Computed values

crystal, symmetry, case, method, result, experiment
monoclinic Mn3Pd7, #12, -, r2SCAN, crystal density 10.17 g/cm3; energy relative to the most stable decomposition products 8 meV/atom; cohesion energy 4.25 eV/atom; Fermi-level density of states 0.51 per eV per atom, -
hexagonal BaAlO(BO3), #174, -, r²SCAN+rVV10, ΔHf -3.1 eV/atom, -
orthorhombic Y2Al, #62, NSP calculation, r2SCAN, ΔHf -0.3 eV/atom, -
Rb3ScCl6, Fm-3m, -, "diffusion Monte Carlo on cohesion (with LDA's fixed nodes, against r²SCAN)", diffusion Monte Carlo correction to the cohesive energy 0.04 eV/atom, -
trigonal BaSn2, #164, -, HSE06 with spin-orbit coupling, calculated bandgap energy 0.0 eV, -
monoclinic In3AsP2, #9, -, HSE06, calculated minimum direct band gap 1.07 eV, -
orthorhombic La3Mn4Sn4, #71, (121)-oriented surface, r2SCAN, surface energy γ 0.9 J/m², -
Ca6MoO8, Fm-3m, -, r²SCAN+rVV10, bulk modulus K 115 GPa, -
cubic CsClO4, -, -, HSE06, calculated minimum direct band gap 7.39 eV, -
Sc4SbTe4, I4/m, -, derived from VASP (r²SCAN) and from the RPA on formation and cohesion (on r²SCAN's orbitals), ΔEf(RPA) − ΔEf(DFT) 0.053 eV/atom, -
orthorhombic GaAsSe, #62, -, HSE06, calculated bandgap energy 1.8 eV, -
Fe5Ge2, R-3m, (11-26) surface, r²SCAN+rVV10, work function Φ 4.5 eV, -
brannerite-type MnV2O6, C2/m, -, r²SCAN+U+rVV10, cell volume per atom 11 A^3/atom, volume 11.39 Å³/atom (diffraction)
rhombohedral ordered MgTe0.5Se0.5, #160, -, r2SCAN, cell volume per atom 30 A^3/atom, -
LaNiCl, R-3m, -, r²SCAN+rVV10, net magnetic moment μ 0.0 μB/atom, -
alpha-NaMnO2, C2/m, -, r²SCAN+U+rVV10, net magnetic moment μ 0.0 μB/atom, -